DFT results

Compound & Symmetry & Case & Theory & Remark & Result & experimental value \\
\hline
KTa3O8 & Pmmn & - & DFT (PBEsol) & - & calculated smallest direct gap 3.193 eV & - \\
S$_2$Se$_2$SnTi & Cm & - & DFT (PBE) & - & shortest distance from S to its first shell of neighbours 2.317 Å; longest distance from S to its first shell of neighbours 2.753 Å & - \\
calcite-type AlBO$_3$ & - & -1.5% biaxial strain in the (0001) plane & DFT (PBEsol) & without LO-TO splitting & highest zone-center phonon frequency 1280 cm-1 & - \\
Cu$_3$In$_2$Li & P-6m2 & - & MACE-MPA-0 (machine-learned potential) & without LO-TO splitting & highest zone-center phonon frequency 271 cm-1 & - \\
K2CoPdF6 & P4/mmm & - & WC & - & formation energy -2.07 eV/atom & - \\
BiFeV & F-43m & - & DFT (r2SCAN) & - & lattice constant a 5.891 Å; density 10.26 g/cm³; mean distance to the nearest neighbour 2.551 Å & - \\
Sb$_2$Se$_2$Te & - & freestanding sheet & DFT (r2SCAN) & - & lowest optical phonon at the zone centre (negative if imaginary) 47.99 cm⁻¹ & - \\
La$_2$O$_5$Re & P4/n & - & DFT (PBEsol) & - & density 7.878 g/cm³; mean distance to the nearest neighbour 2.085 Å; lattice constant a 8.792 Å; lattice constant c 5.933 Å; mean distance from the La site to its 8 nearest neighbours 2.518 Å & - \\
CoPd$_3$Pt$_4$Si$_8$ & Pm & - & DFT-LDA & doubtful: it includes the strain energy of another functional's geometry & formation energy -0.68 eV/atom & - \\
CFKO$_3$Sr & P-6m2 & +4.5% uniaxial strain along [0001] & DFT (PBEsol) & - & static dielectric constant 12.9 & - \\
Ba$_2$HfO$_4$ & I4/mmm & -2% uniaxial strain along [001] & DFT (PBE) & - & volume 17.0 Å³/atom & - \\
Hf$_2$O$_8$SiZr & R3m & on the lattice of Hf2ZrTiO8 & DFT (r2SCAN) & - & hole mass (harmonic mean over directions) 1.465 m_e & - \\
AsHo & Fm-3m & +1.5% biaxial strain in the (110) plane & DFT (PBEsol) & not the ground state; doubtful: the cells may be in different spin or electronic states, so their differences needn't come from the stated change & net magnetic moment 1.92 μB/atom & - \\
C$_2$Mg$_2$O$_3$Se$_3$ & C2 & - & SevenNet-l3i5 (machine-learned potential) & - & volume 20.4 Å³/atom & - \\
Al$_2$NP & Ima2 & - & MACE-MPA-0 (machine-learned potential) & - & shear modulus (Hill average) 51.08 GPa; Young's modulus (Hill average) 133.1 GPa; highest zone-centre vibration of the computed cell 650.3 cm⁻¹; energy relative to the R3m order -25.60 meV/atom & - \\
rock-salt LiCl & Fm-3m & - & DFT (r2SCAN) & - & melting point 801.7 K & melting point = 883 K (evaluated literature value) \\